Calculated properties

| Crystal | Space group | Case | measured | Method | Remark | Result |
|---|---|---|---|---|---|---|
| orthorhombic Al6AsP2Sb3 | Pmm2 | - | - | GGA-PBEsol | - | formation energy -0.27 eV/atom |
| monoclinic SnSSe | Cm | - | - | LDA | - | hole mass (harmonic mean over directions) 0.655 m_e |
| cubic Co2FeSi | Fm-3m | (110) slab, 5.9 Å film | - | CHGNet 0.3.0 (machine-learned potential) | - | surface energy 1.10 J/m2 |
| trigonal AlGa2N3 | P3m1 | under +4.5% of biaxial strain in the (0001) plane ({111} on the underlying cubic axes) | - | GGA-PBEsol | - | lattice constant a 3.294 Å; lattice constant c 7.583 Å |
| Hf2CSn MAX phase | P63/mmc | neutral Hf antisite on the Sn site (HfSn), 32-atom cell | - | r²SCAN+rVV10 | - | density of states within about 0.4 eV of the Fermi level 0.403 states/eV per atom |
| orthorhombic NiCoGe2 | Pmn21 | (010) slab, 21.3 Å film | - | r²SCAN | - | work function 4.76 eV |
| GaSe | - | substitutional I impurity at the Se site (ISe) in a sheet, 1 in 18 | - | LDA | doubtful: it includes the strain energy of another functional's geometry | substitution energy 1.41 eV |
| monoclinic Ga4Ni3 | C2/m | (001) slab, 9.3 Å film | - | WC | doubtful: it includes the strain energy of another functional's geometry | surface energy 1.31 J/m2 |
| hexagonal Re2C | P63/mmc | - | - | GGA-PBE | - | density of states within about 0.2 eV of the Fermi level 0.237 states/eV per atom |
| triclinic TiHfBr5Cl3 | P1 | - | - | PBE+D3(BJ) | - | computed band gap 1.69 eV |
| cubic K2SiF6 | Fm-3m | (110) slab, 11.4 Å film | - | GGA-PBEsol | - | electron affinity 1.35 eV |
| rutile HfO2 | P42/mnm | (001) surface, 6.4 Å film | - | LDA | - | ionization energy 6.87 eV |
| rhombohedral GaInNAs | R3m | (11-20) slab, 7.6 Å film | - | PET-MAD-S 1.6 (machine-learned potential) | - | surface energy 0.67 J/m2 |
| HfPtSi | Pnma | (010) surface, 5.8 Å film | - | GGA-PBE | - | work function 4.61 eV |
| tetragonal AlInSb2 | I-42d | - | - | PET-OMAD-S (machine-learned potential) | - | bulk modulus 47 GPa |
| hexagonal AlTi2N | P63/mmc | neutral Ti monovacancy (VTi), 32-atom cell, from the pure elements | - | GGA-PBEsol | - | formation energy 3.87 eV |
| trigonal AlBNSb | P3m1 | (11-20) slab, 6.8 Å film | - | GGA-PBEsol | - | surface energy 0.40 J/m2 |
| hcp Al | P63/mmc | (11-20) surface, 7.1 Å film | Al (Fm-3m): work function = 4.26 eV | LDA | - | work function 4.18 eV |
| CoPt2NiSi4 | Pm | neutral Si vacancy (site 2 of 4), 32-atom cell | - | GGA-PBEsol | - | density of states within about 0.4 eV of the Fermi level 0.338 states/eV per atom |
| orthorhombic MoWN2 | Pmm2 | - | - | r²SCAN | - | volume 10.1 Å³/atom |
| Ta2O5 | Pmmn | (010) surface, 6.6 Å film | - | PW91 | - | ionization energy 5.38 eV |
| rhombohedral Cu4KAs2 | R-3m | - | - | LDA | - | density of states within about 0.4 eV of the Fermi level 0.258 states/eV per atom |
| monoclinic Al2InPAs2 | Cm | (010) slab, 8.1 Å film | - | GGA-PBEsol | - | mean distance to the nearest neighbour 2.412 Å; distance between the film's outermost nuclei 6.750 Å; shortest distance between two atoms 2.325 Å |
| ε-SnCu3 | Pmmn | - | - | PW91 | - | density of states within about 0.2 eV of the Fermi level 0.258 states/eV per atom |
| trigonal GaIn2N3 | P3m1 | substitutional Mg impurity at the In site (MgIn) (site 2 of 2), 25% Mg | - | LDA | doubtful | net spin moment of the cell 0.011 μB; largest spin moment on one atom 0.008 μB |
| HfNbC2 | R-3m | (11-20) surface, 6.4 Å film | - | GGA-PBE | - | density of states within about 0.2 eV of the Fermi level 0.437 states/eV per atom |
| rhombohedral AlScY2N4 | R-3m | neutral N monovacancy (VN) (next to 3 Sc and 3 Y), 32-atom cell, from the pure elements | - | PET-OMat-S (machine-learned potential) | - | formation energy 3.73 eV |
| rhombohedral AlNi2Ti2Sb | R3m | substitutional Zr impurity at the Ti site (ZrTi) (site 1 of 2), 1 in 8 | - | GGA-PBEsol | - | substitution energy -0.20 eV |
| Na2PS3 | C2/m | K substituting for Na (site 2 of 2), 1 in 12 | - | HSE06@PBE | - | computed widest gap near the Fermi level 3.873 eV; computed gap between filled and empty levels 3.873 eV |
| SnGeSi10 | Pm | - | - | GGA-PBEsol | - | bulk modulus 85 GPa |
| tetragonal Cd2SSe | P4/mmm | (110) slab, 11.1 Å film | - | GGA-PBEsol | - | ionization energy 5.25 eV |
| alpha-GeSe | Pnma | nanosheet, 4 layers | GeSe (Pnma): band gap = 1.26 eV (nanostructure, 4 layers, diffuse reflectance) | rev-vdW-DF2 | - | computed band gap 0.84 eV |